{"compound": "TiCo6Ge6", "space_group": "P6/mmm", "system": "(10-11) facet, thickness t = 11.4 Å", "method": "r2SCAN", "workfunction [eV]": 4.9}
{"compound": "PtNi3", "space_group": "C2/m", "system": "(100) surface, 12.7 Å film", "method": "r2SCAN", "workfunction [eV]": 5.0}
{"compound": "WGeSi", "space_group": "I4mm", "system": "(110) facet, thickness t = 9.2 Å", "method": "PBEsol", "workfunction [eV]": 4.5}
{"compound": "NiCuAl3", "space_group": "P3m1", "system": "(11-20) facet, thickness t = 8.1 Å", "method": "PBEsol", "workfunction [eV]": 4.7}
{"compound": "E-phase TiNiSi", "system": "(001) facet, thickness t = 3.5 Å", "method": "PBE", "workfunction [eV]": 3.8}
{"compound": "Nb3TiO8", "space_group": "Cmmm", "system": "(010) facet, thickness t = 6.9 Å", "method": "PBE", "workfunction [eV]": 4.1}
{"compound": "tantalum", "space_group": "Im-3m", "system": "(110) facet, thickness t = 11.6 Å", "method": "PBEsol", "workfunction [eV]": 4.8, "experiment": "work function 4.8 eV (single crystal, (110) face, linear temperature fit extrapolated to 0 K, thermionic emission)"}
{"compound": "HfTiSe2Te2", "space_group": "P2/m", "system": "sheet, 2 layers", "method": "PBE+D3(BJ)", "workfunction [eV]": 5.0}
{"compound": "B19 TiAu", "space_group": "Pmma", "system": "(110) facet, thickness t = 3.6 Å", "method": "PBEsol", "workfunction [eV]": 4.0}
{"compound": "AuSn4", "system": "(001) film, about 10 Å thick, with Sb for the outermost Sn", "method": "PBEsol", "workfunction [eV]": 4.3}
{"compound": "LiZn", "system": "(111)-oriented slab, ca. 14 Å thick, outermost lithium exchanged for magnesium", "method": "r2SCAN", "workfunction [eV]": 3.1}
{"compound": "L10 NiCu", "system": "(101) facet, thickness t = 10.0 Å", "method": "PBE", "workfunction [eV]": 5.0}
{"compound": "TiSiGe", "space_group": "F222", "system": "(110) facet, thickness t = 4.2 Å", "method": "optB88-vdW", "remark": "doubtful", "workfunction [eV]": 3.9}
{"compound": "CaAlSi", "system": "(11-20) film, about 10 Å thick (on the ordered crystal's own axes), with Sr for the outermost Ca", "method": "MS2", "workfunction [eV]": 3.8}
{"compound": "AlB2-type scandium diboride", "system": "(11-20) facet, thickness t = 7.8 Å", "method": "PBE", "workfunction [eV]": 3.7, "experiment": "work function 5 eV (single crystal, (11-20) face, synchrotron X-ray photoemission)"}
{"compound": "α-zirconium monosilicide", "space_group": "Pnma", "system": "(100) facet, thickness t = 14.0 Å", "method": "PBEsol", "workfunction [eV]": 2.3}
{"compound": "In", "space_group": "P63/mmc", "system": "(0001) surface, 19.0 Å film", "method": "LDA", "workfunction [eV]": 4.1, "experiment": "In (tetragonal, I4/mmm): work function 4.12 eV"}
{"compound": "LiHg3", "system": "(0001)-oriented slab, ca. 7 Å thick", "method": "LDA", "workfunction [eV]": 4.4}
{"compound": "C49 TiSi2", "space_group": "Cmcm", "system": "(001) surface, 5.3 Å film", "method": "PBE", "workfunction [eV]": 4.6, "experiment": "TiSi2 (Fddd): work function 3.95 eV"}
{"compound": "RuO2", "system": "(100) film, about 9 Å thick, with Se for the outermost O", "method": "PBEsol", "workfunction [eV]": 5.0}
{"compound": "Zr2PtZn", "space_group": "P4mm", "system": "(110) facet, thickness t = 4.7 Å", "method": "PBE", "workfunction [eV]": 4.1}
{"compound": "titanium", "space_group": "Fm-3m", "system": "(110) facet, thickness t = 5.7 Å", "method": "WC", "workfunction [eV]": 2.7, "experiment": "Ti (P63/mmc): work function 4.17 eV (photoelectric)"}
{"compound": "HfMoP", "space_group": "P-62m", "system": "(10-10) facet, thickness t = 12.0 Å", "method": "PBE", "workfunction [eV]": 3.9}
{"compound": "Li4OI2", "system": "neutral Li vacancy defect (v_{Li}) (9-fold site) in a sheet, calculated in a cell of 28 atoms", "method": "PBEsol", "remark": "doubtful", "workfunction [eV]": 6.1}